[GGA-PBE] NiCo2Mn in P4mm: density = 8.801 g/cm³, mean distance to the nearest neighbour = 2.467 Å, lattice constant a = 2.485 Å, mean distance from the Mn site to its 12 nearest neighbours = 2.499 Å
[GGA-PBEsol] CuPr2O4 in I4/mmm, [100]–[001] shear strain: +2.4%: mean distance to the nearest neighbour = 2.153 Å, shortest distance from O to its first shell of neighbours = 1.955 Å, longest distance from O to its first shell of neighbours = 2.318 Å
[GGA-PBEsol] Bi2Sn2Ni3 in Cm, uniaxial strain ε = +3% along [100]: volume = 19.2 Å³/atom
[GGA-PBEsol] anhydrite (CaSO4) in Cmcm: lowest optical phonon at the zone centre (negative if imaginary) = 59.87 cm⁻¹
[r²SCAN] AlIn5As6 in P-4m2, under an applied pressure of 6 GPa: lattice constant a = 4.151 Å, lattice constant c = 17.62 Å, density = 5.746 g/cm³, mean distance to the nearest neighbour = 2.530 Å
[WC] Al2CuCo in P4/mmm, under an applied pressure of 4 GPa: net magnetic moment = 0.10 μB/atom
[GGA-PBEsol] LaYSc2O6 in I-42m, +1% biaxial strain in the (110) plane: lattice constant a = 5.594 Å, lattice constant c = 8.091 Å, density = 5.429 g/cm³, mean distance to the nearest neighbour = 2.125 Å, shortest distance from O to its first shell of neighbours = 2.022 Å, longest distance from O to its first shell of neighbours = 2.094 Å
[GGA-PBEsol] Be2KBO3F2 in R-3c, uniaxial strain ε = +1.2% along [0001]: volume = 12.0 Å³/atom; vs measured: unstrained Be2KBO3F2 (R-3c): volume 11.75 Å³/atom (291 K, diffraction)